Calculated properties

Experimentally, Sr (Fm-3m) has a bulk modulus of 11.6 GPa (300 K). Calculations on fcc Sr with AM05 (remark: doubtful: differences from other cells or methods may come from unequal k-meshes, smearings or other settings) yield a bulk modulus B of 12 GPa.
With MACE-MPA-0 (machine-learned potential), we obtain for RbKTe3 (Cmc2_1, orthorhombic) a bulk modulus B of 13 GPa.
Calculations on SrMnAsBi (I4/mmm) with PET-OMat-S (machine-learned potential) yield a bulk modulus B of 16 GPa.
With PBEsol, we obtain for damiaoite (PtIn2) a bulk modulus B of 109 GPa.
Calculations on TlRbH2 (P4/mmm, tetragonal) with PBE yield a bulk modulus B of 18 GPa.
Calculations on TaW (Imma, orthorhombic) with PET-MAD-S 1.6 (machine-learned potential) yield a bulk modulus B of 183 GPa.
Calculations on WMoTe4 (Pmma, orthorhombic) with optB88-vdW yield a bulk modulus B of 38 GPa.
When unstrained NbN (Fm-3m) is measured, the bulk modulus is 292 GPa (single crystal, from measured single-crystal elastic constants). Calculations on cubic NbN (in the unit cell of HfN) with PBE yield a bulk modulus B of 216 GPa.
Calculations on HfVAlC (P3m1, trigonal) (50% unlike-species pairs, P3m1 ordering) with MACE-MPA-0 (machine-learned potential) yield a bulk modulus B of 148 GPa.
Calculations on AgTl (P4/mmm) with PET-OMat-S (machine-learned potential) (remark: doubtful: it relaxed to a cell whose proportions differ from the given one's by over 8%) yield a bulk modulus B of 34 GPa.
As measured, Ru (P63/mmc) has a bulk modulus of 320.8 GPa (298 K, isothermal). Calculations on Ru with GFN1-xTB (tight binding) yield a bulk modulus B of 215 GPa.
With SevenNet-0 (machine-learned potential), we obtain for Ga2AlN2Sb (P3m1, trigonal) (remark: doubtful: the cell is unstable against strain in DFT) a bulk modulus B of 62 GPa.
With SevenNet-l3i5 (machine-learned potential), we obtain for Pt4PbBi2Sb (Pmm2, orthorhombic) a bulk modulus B of 100 GPa.
With r²SCAN, we obtain for Hf3ZrN4 (Pm-3m, cubic) a bulk modulus B of 285 GPa.
Calculations on CoRu2Ni (Cm, monoclinic) with SevenNet-l3i5 (machine-learned potential) yield a bulk modulus B of 226 GPa.
In experiments on InN (Fm-3m), the bulk modulus is 170 GPa. With GFN1-xTB (tight binding), we obtain for rocksalt InN a bulk modulus B of 124 GPa.
As measured, RuAl (Pm-3m) has a bulk modulus of 208 GPa. Calculations on B2 RuAl with PBE yield a bulk modulus B of 199 GPa.
Calculations on Fe4Co2PtNi (C2/m, monoclinic) with PET-OMat-S (machine-learned potential) yield a bulk modulus B of 154 GPa.
Experimentally, CuInTe2 (chalcopyrite, I-42d) has a bulk modulus of 36 GPa. With PET-MAD-S 1.6 (machine-learned potential), we obtain for CuInTe2 (C2/m, monoclinic) a bulk modulus B of 55 GPa.
With MACE-MPA-0 (machine-learned potential), we obtain for SnOS (P2_13, cubic) a bulk modulus B of 88 GPa.
With r²SCAN, we obtain for CdZnTe2 (I-42d, tetragonal) a bulk modulus B of 45 GPa.
Experiment gives PbTiO3 (P4mm) a bulk modulus of 81.56 GPa. With vdW-DF, we obtain for cubic PbTiO3 a bulk modulus B of 165 GPa.
With PBEsol, we obtain for BiSc2F9 (Cmmm, orthorhombic) a bulk modulus B of 84 GPa.
Calculations on Sc4GaN5 (Immm, orthorhombic) with PBEsol yield a bulk modulus B of 213 GPa.